Calculated properties

With PBE0@PBE, we obtain for PbZnSSe in P3m1, trigonal (+1.5% strain along [1-100], no Poisson relaxation) (remark: doubtful: the step to a band edge, which was taken from another method's bands, may not hold here) a calculated minimum vertical band gap of 0.921 eV.
With DFT-PBEsol, we obtain for Cs$_{4}$HfSnI$_{12}$ in R-3m, rhombohedral a calculated minimum vertical band gap of 0.566 eV.
With DFT-PBEsol, we obtain for Al$_{2}$TaNbO$_{8}$ in Cm, monoclinic (+3.6% (001) biaxial strain) a calculated minimum vertical band gap of 3.744 eV.
Experimentally, unstrained Sc2O3 (bixbyite, Ia-3) has a band gap of 6.3 eV. With DFT-PBE, we obtain for Sc$_{2}$O$_{3}$ in R-3c, rhombohedral (+2% strain along [0001], no Poisson relaxation) a calculated minimum vertical band gap of 4.268 eV.
In experiments on ZrTiO4 (alloy, Pbcn), the band gap is 3.65 eV (diffuse reflectance at room temperature). Calculations on ZrTiO$_{4}$ in P2$_{1}$, monoclinic with GW (G0W0 from PBE) yield a calculated minimum vertical band gap of 4.077 eV.
With HSE06@PBE, we obtain for NaAsSeTe in R3m, rhombohedral (lattice fixed to that of NaSbSeTe) a calculated minimum vertical band gap of 1.609 eV.
Experimentally, PbSnO3 (Fd-3m) has a band gap of 2.8 eV (powder, UV-vis diffuse reflectance). With GW (G0W0 from PBE), we obtain for cubic perovskite PbSnO$_{3}$ in Pm-3m, cubic a calculated minimum vertical band gap of 3.278 eV.
Calculations on HfZr$_{3}$O$_{8}$ in Amm2, orthorhombic (+2.25% strain along [010], no Poisson relaxation) with DFT (LDA) yield a calculated minimum vertical band gap of 3.947 eV.
Calculations on CsTlP$_{2}$S$_{6}$ in Imm2, orthorhombic (-2.4% (100) biaxial strain) with PBE0@PBE yield a calculated minimum vertical band gap of 3.476 eV.
With HSEsol, we obtain for α-LiAlO2 in R-3m a calculated minimum vertical band gap of 8.363 eV.
With HSE06@PBE, we obtain for W$_{4}$Se$_{7}$Te in Pm, monoclinic (-0.8% (001) biaxial strain) a calculated minimum vertical band gap of 1.514 eV.
With GLLB-SC, we obtain for B3NP2 in Imm2 a calculated minimum vertical band gap of 1.446 eV.
Calculations on Ba$_{3}$ZrTi$_{2}$O$_{9}$ in Amm2, orthorhombic (+2% (001) biaxial strain) with HSE06+D3(BJ)-ATM yield a calculated minimum vertical band gap of 3.810 eV.
With HSE06@PBE, we obtain for Cs2PdBr4 in P4/mmm a calculated minimum vertical band gap of 2.868 eV.
With DFT (LDA), we obtain for CaMgB$_{8}$ in Pmn2$_{1}$, orthorhombic (-1% (001) biaxial strain) (remark: doubtful: the gap is so narrow that the bands may be crossed or inverted) a calculated minimum vertical band gap of 1.213 eV.
With DFT-PBE, we obtain for Cu$_{2}$GaScO$_{4}$ in P-3m1, trigonal (+1.8% [11-20]/[0001] shear strain) a calculated minimum vertical band gap of 1.537 eV.
Calculations on marcasite-type FeSe$_{2}$ in Pnnm, orthorhombic with GW (G0W0 from PBE) (remark: doubtful) yield a calculated minimum vertical band gap of 0.843 eV.
Calculations on AlIn3As4 in P-43m with DFT-r2SCAN yield a calculated minimum vertical band gap of 0.468 eV.
When InSb (ZnS type, F-43m) is measured, the band gap is 0.17 eV (298 K). Calculations on wurtzite InSb with mBJ yield a calculated minimum vertical band gap of 0.624 eV.
With HSE06@PBE, we obtain for AlGa2InS6 in No. 8 (-1.5% strain applied along the [010] axis) a calculated minimum vertical band gap of 2.631 eV.
Experimentally, unstrained KI (rocksalt, Fm-3m) has a band gap of 6.0 eV. With GW (G0W0 from LDA), we obtain for KI in Fm-3m (-1.5% uniaxial strain along [110]) a calculated minimum vertical band gap of 6.020 eV.
Calculations on Zn$_{2}$Hg$_{2}$S$_{3}$Se in Pmm2, orthorhombic (+0.8% axial strain in the [100] direction) with DFT-PBE yield a calculated minimum vertical band gap of 0.255 eV.
Calculations on Al4TeSeS2 in P3m1 (+1% biaxial strain in the (0001) plane) with PBE+D3(BJ) yield a calculated minimum vertical band gap of 1.237 eV.
In the lab, BaSnO3 (Pm-3m) shows a smallest direct gap of 3.57 eV (cubic perovskite, single crystal, 300 K, STEM-EELS). Calculations on cubic BaSnO$_{3}$ in Pm-3m, cubic with GW (G0W0 from PBE) yield a calculated minimum vertical band gap of 1.787 eV.